Simulation summary

## TiS3 [P21/m, #11]
r²SCAN+D3(BJ) results
volume: 18.4 Å³/atom
lab value: volume 18.12 Å³/atom (293 K, diffraction)

## AgNi2Cu3 [P6/mmm, #191]
vdW-DF3-opt2 results
volume: 12.9 Å³/atom

## rhombohedral perovskite LaAlO3
LDA results
volume: 10.5 Å³/atom
lab value: volume 11.05 Å³/atom (diffraction)

## RbNaZrF6 [P312]
PBEsol results
volume: 19.2 Å³/atom

## SiPdGe [P-62m]
PBEsol results
volume: 17.1 Å³/atom

## Ca4SbTe2Cl [I4/mmm, #139]
AM05 results
volume: 30.5 Å³/atom

## Mg2SeTe [R3m]
PET-OMAD-S (machine-learned potential) results
volume: 29.6 Å³/atom

## SrAg2Se2 [P-3m1, #164]
BLYP results
volume: 27.2 Å³/atom

## PdAuZn [I4mm, #107]
LAK results
volume: 16.5 Å³/atom

## Ga5P4Sb [R3m]
r²SCAN results
volume: 21.8 Å³/atom

## Li2SnN2 [P-3m1]
r²SCAN results
volume: 10.0 Å³/atom

## MgPbSn2Te4 [P2/m, #10], biaxially strained by +3% in the (001) plane
HSE06 results
volume: 32.3 Å³/atom

## MgAl2Se4 spinel
PBEsol results
volume: 22.1 Å³/atom

## PbTe [P63/mmc], +0.8% uniaxial strain along [11-20]
GFN1-xTB (tight binding) results
volume: 30.2 Å³/atom
lab value: unstrained PbTe (Fm-3m): volume 33.60 Å³/atom (diffraction)

## B11 TiAu
PBEsol results
volume: 16.4 Å³/atom
lab value: TiAu (Pm-3m): volume 17.23 Å³/atom (diffraction)

## In2AlAs2Sb [P3m1, #156]
MACE-MPA-0 (machine-learned potential) results
volume: 29.6 Å³/atom